Task: estimate the PET-MAD-S 1.6 (machine-learned potential) result for neutral V_Si in ordered Ge0.75Si0.25 in R3m, No. 160 (28-atom cell, Ge-rich).
Answer: formation energy 2.7 eV

Task: estimate the PBE+D3(BJ) result for a free-standing 2D crystal of Sb2Te3 in R-3m, No. 166 (3 layers).
Answer: ionization energy 4.6 eV

Q: What does PET-MAD-S 1.6 (machine-learned potential) give for ordered PbS0.6Se0.4 in Imm2, No. 44?
A: The volume is 28 Å³ per atom.

Task: estimate the r2SCAN+rVV10 result for FeBr3 in R-3.
Answer: computed band gap 0.8 eV

Q: What does GGA-PBE give for the (010) surface of CaZrSi2 in Amm2 (6.1 Å film)?
A: The surface energy is 1.5 J/m².

Q: What does SevenNet-l3i5 (machine-learned potential) give for a neutral Sb-on-P antisite in In4P3Sb in P-43m (32-atom cell, from the pure elements)?
A: The formation energy is 0.3 eV.

Q: What does DFT-LDA give for the (0001) surface of alpha-quartz SiO2 (9.1 Å film) (remark: doubtful: it includes the strain energy of another functional's geometry)?
A: The surface energy is 2.5 J/m².
When SiO2 (quartz, P3121) is measured, the mean surface energy is 0.78 J/m² (powder).

Task: estimate the GGA-PBE result for Cd_Mg in PtMg2 in Fm-3m, No. 225 (1 in 16).
Answer: substitution energy 0.5 eV

Q: What does RPBE give for the (11-20) surface of CaPbTe2 in R-3m (9.0 Å film)?
A: The electron affinity is 3.2 eV.

Task: estimate the rVV10 result for a free-standing 2D crystal of GeBiSbTe4 in R3m, No. 160 (2 layers) (remark: doubtful).
Answer: work function 4.5 eV

Task: estimate the SCAN result for TiSi in Cmmm, No. 65.
Answer: density of states within about 0.4 eV of the Fermi level 0.540 states/eV per atom

Task: estimate the GGA-PBEsol result for the (110) surface of CoCuAl in F-43m (5.8 Å film).
Answer: work function 4.6 eV

Q: What does GGA-PBE give for the (001) surface of rocksalt HfC in Fm-3m, No. 225 (9.3 Å film)?
A: The work function is 4.0 eV.
As measured, HfC (Fm-3m) has a work function of 3.4 eV.

Task: estimate the PW91 result for Sb_Zn in ZnGa2O4 in I41/amd, No. 141 (1 in 4).
Answer: computed widest gap near the Fermi level 1.224 eV and computed gap between filled and empty levels 0.000 eV

Q: What does GGA-PBEsol give for ScBiAl2O6 in R3, No. 146?
A: The electron effective mass is 0.62 electron masses.

Q: What does GGA-PBE give for neutral Ni_Al (site 3 of 4) in NiCu2Al4 in R3m, No. 160 (28-atom cell) (remark: doubtful: the cell, or its vacuum, may be too small for this result)?
A: The mean outward shift of the defect site's first shell of neighbours is -0.045 Å.

Q: What does revTPSS give for N_O (site 2 of 2) in SrTiO3 in P4/mmm, No. 123 (under +1% of biaxial strain in the (001) plane, 16.7% N)?
A: The net spin moment of the cell is 1 μB and the largest spin moment on one atom is 0.519 μB.

Q: What does PBEsol+U give for the (100) surface of Zn3S2Se in Imm2, No. 44 (9.6 Å film)?
A: The ionization energy is 6.2 eV.

Task: estimate the r²SCAN result for Cu15Al4 in P4/mmm, No. 123.
Answer: lattice constant a 3.612 Å and lattice constant c 17.92 Å

Q: What does DFT-LDA give for orthorhombic GeS in Pnma, No. 62 (remark: doubtful)?
A: The hole mass (harmonic mean over directions) is 0.497 m_e.
In experiments on it, the hole mass is 2.44 m_e (orthorhombic layered, along c, 77 K, ARPES).

Q: What does PET-OMat-S (machine-learned potential) give for TaSiAs in P4/nmm?
A: The volume is 16 Å³ per atom.
Experimentally, TaSiAs (P4/nmm) has a volume of 16.03 Å³/atom (diffraction).

Q: What does GGA-PBE give for the (11-20) surface of LiNbO3-type MgSiO3 (9.8 Å film)?
A: The surface energy is 1.0 J/m².

Q: What does PBEsol+U give for a free-standing 2D crystal of CuSnO2 in P4mm, No. 99 (2 layers) (remark: doubtful)?
A: The density of states within about 0.2 eV of the Fermi level is 0.345 states/eV per atom.

Task: estimate the MACE-MPA-0 (machine-learned potential) result for neutral V_Ga in CuAu-I Al0.5Ga0.5As (32-atom cell, from the pure elements).
Answer: formation energy 2.8 eV

Q: What does r²SCAN give for Co_Ni in PtNiSi2 in Pmn21, No. 31 (1 in 8) (remark: doubtful: it includes the strain energy of another functional's geometry)?
A: The substitution energy is -0.1 eV.

Q: What does GGA-PBE give for CuAlHfTiO6 in R3, No. 146 (remark: doubtful)?
A: The hole mass (harmonic mean over directions) is 4.282 m_e.

Task: estimate the r²SCAN result for vanadium replacing titanium in ordered Zr0.2Ti0.8N in I4/m, No. 87 (1 in 16) (remark: doubtful: it includes the strain energy of another functional's geometry).
Answer: substitution energy 1.6 eV

Q: What does GGA-PBEsol give for the (10-10) surface of TiSe in P63/mmc, No. 194 (5.8 Å film)?
A: The work function is 3.9 eV.

Q: What does GGA-PBE give for TaSe4 in P4/mcc, No. 124?
A: The lattice constant a is 6.007 Å, the lattice constant c is 6.473 Å, the density is 7.064 g/cm³, the mean distance to the nearest neighbour is 2.610 Å and the mean distance from Ta to its 8 nearest neighbours is 2.690 Å.

Task: estimate the GGA-PBEsol result for the (10-10) surface of hexagonal-diamond Ge (17.3 Å film, hydrogen-capped).
Answer: distance between the film's outermost nuclei other than H 14.91 Å and shortest distance between two atoms other than H 2.444 Å

Q: What does GGA-PBEsol give for neutral V_S (next to 1 Cd and 3 Hg) in ordered Cd0.5Hg0.5S in R3m, No. 160 (28-atom cell, from the pure elements)?
A: The formation energy is 1.7 eV.

Q: What does r²SCAN give for a neutral Ca vacancy (site 2 of 2) in Ca3PbF8 in P4/mmm (24-atom cell)?
A: The computed widest gap near the Fermi level is 3.146 eV and the computed gap between filled and empty levels is 1.360 eV.